formula & space group & system & method & remark & volume [Å³ per atom] & measured \\
\hline
Ti5V & P-62m & - & PET-OMAD-S (machine-learned potential) & - & 16 & - \\
C1 Ge3 Pb2 & Cm & - & r2SCAN+SOC & - & 24 & - \\
scandium indium sulfide Sc$_2$In$_2$S & R-3m & - & DFT-PBEsol & - & 22 & - \\
SnCoGe & F-43m & - & SOGGA & - & 17 & - \\
beryllium cadmium zinc oxide BeCdZn$_2$O$_4$ & R3m & - & PBEsol+U & - & 11 & - \\
HfSi3O8 & C2/m & - & PET-OMAD-S (machine-learned potential) & - & 9 & - \\
intermetallic NiAuAl$_2$ & R3m & - & EAM (force field) & doubtful: it relaxed to a cell whose proportions differ from the given one's by over 8% & 16 & - \\
orthorhombic CrB & - & - & DFT-HSE06 & - & 8 & volume 8.55 Å³/atom (diffraction) \\
silver aluminum gallium oxide Ag$_3$AlGa$_2$O$_6$ & C2/m & under uniaxial strain of +2% in the [001] direction & DFT-PBEsol & - & 12 & - \\
calcium ruthenium oxide CaRuO$_4$ & I4$_1$/a & biaxially strained by -1% in the (001) plane & r2SCAN+rVV10 & - & 13 & - \\
intermetallic LaFeCo$_2$ & R-3m & - & SevenNet-0 (machine-learned potential) & - & 18 & - \\
F1 Ge1 N1 Sn1 Sr6 & F-43m & - & DFT-PBEsol & - & 27 & - \\
intermetallic ScNb$_2$Zn & P4/mmm & - & PET-OMat-S (machine-learned potential) & - & 18 & - \\
magnesium scandium zirconium oxide MgSc$_2$ZrO$_6$ & R3 & - & DFT (LDA) & - & 11 & - \\
scandium sulfide Sc$_2$S & P6$_3$/mmc & - & PET-MAD-S 1.6 (machine-learned potential) & - & 21 & - \\
wurtzite ZnO & P6$_3$mc & - & DFT-PBEsol & - & 12 & volume 11.90 Å³/atom (293 K, diffraction) \\
calcium oxide CaO$_2$ & Cmcm & - & r2SCAN+D3(BJ) & - & 14 & - \\
Cd4SeTe3 & Amm2 & - & Stillinger-Weber (force field) & - & 32 & - \\
cobalt nickel silicide Co$_3$NiSi$_8$ & Pm-3m & - & PET-OMAD-S (machine-learned potential) & - & 13 & - \\
MgNi2P2 & I4/mmm & - & DFT (LDA) & - & 13 & - \\
intermetallic SrPd$_2$Sn$_2$ & C2/m & - & DFT-r2SCAN & - & 24 & - \\
As1 Br4 Fr2 I1 & I4mm & - & DFT-r2SCAN & - & 44 & - \\
Mn3FeRu2Ni3Ga3 & Imm2 & - & PET-OMat-S (machine-learned potential) & - & 13 & - \\
Br1 Ca2 Cl1 O2 Zn1 & I4mm & - & DFT-r2SCAN & - & 18 & - \\